First-principles data

* IrSi3 [No. 186]: revPBE+D3 volume 15 Å³/atom; vs measured: volume = 13.57 Å³/atom (diffraction)
* CrB-type NbB [Cmcm]: vdW-DF-cx lattice constant a 3.289 Å, lattice constant b 8.707 Å, lattice constant c 3.161 Å; vs measured: a = 3.297, b = 8.722, c = 3.165 Å (on the paper's own axes)
* rutile O2Sn [No. 136]: BEEF-vdW lattice constant a 4.838 Å, lattice constant c 3.246 Å; vs measured: a = 4.72, c = 3.18 Å (powder, room-temperature XRD)
* Mo4O15Y2 [No. 14]: B3LYP computed band gap 5.2 eV; vs measured: band gap = 3.5 eV (monoclinic, powder, UV-vis diffuse reflectance)
* RhSn2 [I4/mcm]: optB86b-vdW volume 20 Å³/atom; vs measured: volume = 19.25 Å³/atom (diffraction)
* Tl2BiP2S7 [C2/c], on the r2SCAN+rVV10 structure: r2SCAN0 computed band gap 3.6 eV
* ClF6Na3Sn2 [No. 167]: rev-vdW-DF2 volume 17 Å³/atom
* Bi3O4Cl [C2/c], on the r2SCAN structure: LC-ωPBE computed least direct gap 8.45 eV
* cubic CaO3Zr [No. 221]: r2SCAN+D3 lattice constant a 4.101 Å; vs measured: a = 4.02 Å (diffraction)
* rhombohedral Sb2Te3 [No. 166]: rVV10 lattice constant a 4.395 Å, lattice constant c 30.809 Å; vs measured: a = 4.25 Å
* O2Se [No. 135]: vdW-DF2 computed least direct gap 3.19 eV
* beta-Ga2O3 [No. 12]: optB86b-vdW bulk modulus 163 GPa; vs measured: bulk modulus = 185 GPa (β, 298 K, Voigt average of measured single-crystal stiffnesses)
* α-Li2IrO3 [C2/m]: BLYP spin moment of Ir 0.00 μB; vs measured: ordered moment = 0.4 μB (for Ir, 5.9 K, neutron powder diffraction)
* orthorhombic perovskite NdO3Sc: rev-vdW-DF2 volume 13 Å³/atom; vs measured: volume = 12.91 Å³/atom (diffraction)
* F4Sn [No. 139]: GGA-PBEsol lattice constant a 4.105 Å, lattice constant c 8.174 Å; vs measured: a = 4.044 Å (powder, Guinier-de Wolff X-ray diffraction)
* orthorhombic N5Ta3: MS2 lattice constant a 3.879 Å, lattice constant b 10.226 Å, lattice constant c 10.248 Å; vs measured: a = 3.893, b = 10.264, c = 10.264 Å (diffraction, on the paper's own axes)